Crystal; Space group; System; Functional; Remark; Result; measured
Cs2FeCdC6N6; No. 225; under 8 GPa pressure; LDA; -; calculated minimum vertical band gap 4.555 eV; -
SnZnSe2; No. 160; -; r²SCAN0; -; calculated minimum vertical band gap 1.883 eV; -
ZrSiC2; No. 156; under 7.5 GPa pressure; HSE06; -; calculated minimum vertical band gap 1.367 eV; -
Cd5SSe2Te2; No. 160; -; M05; -; calculated minimum vertical band gap 2.027 eV; -
CdBeZn2S4; No. 156; under +4.5% shear between [1-100] and [0001]; r2SCAN; -; calculated minimum vertical band gap 2.323 eV; -
HfZr2SiC4; No. 156; -; HLE17; -; calculated minimum vertical band gap 1.300 eV; -
K2Cd2SnTe4; No. 12; -; LDA; -; calculated minimum vertical band gap 1.094 eV; -
AgSc2AsSe2; No. 119; +1% uniaxial strain parallel to [100]; HSE06; -; "calculated minimum vertical band gap 2.399 eV; strain energy Es 0.710 meV per atom; uniaxial normal stress (compression negative) 0.313 GPa"; -
ZnHg4SSe4; Imm2; -; TASK; -; calculated minimum vertical band gap 0.168 eV; -
indium niobate; No. 12; -; mBEEF; -; calculated minimum vertical band gap 4.506 eV; -
CdZn2S3; No. 9; under 2 GPa pressure; HSE06; -; calculated minimum vertical band gap 2.876 eV; -
InGa2Sb3; No. 119; under 2 GPa pressure; revTPSS; doubtful: the gap is so narrow that the bands may be crossed or inverted; calculated minimum vertical band gap 0.137 eV; -
YInI4; No. 12; -; DD-RSH-CAM; -; calculated minimum vertical band gap 2.406 eV; -
KAlSbH; No. 160; -; r2SCAN; -; calculated minimum vertical band gap 2.394 eV; -
ZrTiPt2Si2; No. 115; -4.5% biaxial strain parallel to (001); LMBJ; -; calculated minimum vertical band gap 0.982 eV; -
SnN3Cl; P21/m; -; HSE06; -; calculated minimum vertical band gap 3.061 eV; -
HgPb2Cl4; No. 12; -; HSE06; -; "calculated minimum vertical band gap 2.695 eV; directionally averaged hole effective mass (harmonic mean) 0.640 m_0"; -
CdHgZn3Te5; R3m; -; TPSSh; -; calculated minimum vertical band gap 1.095 eV; -
ramsdellite titanium dioxide; -; under 5 GPa pressure; HISS; -; calculated minimum vertical band gap 5.128 eV; TiO2 (anatase, I41/amd) at ambient pressure: smallest direct gap 3.98 eV (experiment quoted from earlier work)
BaZnO2; Cmcm; +1% biaxial strain in the (010) plane; N12-SX; -; calculated minimum vertical band gap 3.899 eV; -
SnSi2Ge3; No. 8; (001) biaxial strain, ε∥ = +2%, ε⊥ = 0; LC-ωPBE; -; calculated minimum vertical band gap 5.320 eV; -
In2Ga2PAs3; R3m; at 2 GPa; HSE06; -; calculated minimum vertical band gap 0.726 eV; -
γ-GaSe; R3m; -; r²SCAN+rVV10; -; calculated minimum vertical band gap 1.401 eV; band gap 2.1 eV (Photoluminescence)
CuGaS2; I-42d; on the lattice of CuInS2; vdW-DF3-opt1; -; calculated minimum vertical band gap 0.158 eV; unstrained CuGaS2 (chalcopyrite, I-42d): band gap 2.4 eV (300 K)